Computed values

2H-WS2 in P63/mmc, sheet, 3 layers; DFT (PBE); E_vac − E_CBM 3.99 eV; vs observed: WS2 (R3m): electron affinity 3.62 eV (film, 1 layer, inverse photoemission with UPS)
scandium orthoniobate(001) surface in I41/a, tetragonal, 5.3 Å film; DFT (PBEsol); E_vac − E_CBM 3.46 eV